GFN1-xTB (tight binding) gives rhombohedral WS₂ (+4.5% shear strain between [11-20] and [0001]) (remark: doubtful: it relaxed to a cell whose proportions differ from the given one's by over 8%; without LO-TO splitting) a highest zone-center phonon frequency of 445 cm⁻¹. Experiment gives WS2 (P63/mmc) a highest zone-centre phonon of 438 cm⁻¹ (at 300 K, by infrared reflectance, on a pressed pellet).

PBEsol gives Ga₂Sr₃S₆ (space group I4/mmm, tetragonal) (remark: without LO-TO splitting) a highest zone-center phonon frequency of 402 cm⁻¹.

r2SCAN predicts that HfZr4 (space group Immm) (+1% biaxial strain in the (010) plane) (remark: without LO-TO splitting) has a highest zone-center phonon frequency of 165 cm⁻¹.

PBEsol gives stannite SnHgCu₂S₄ (+2% uniaxial strain along [110]) (remark: without LO-TO splitting) a highest zone-center phonon frequency of 334 cm⁻¹.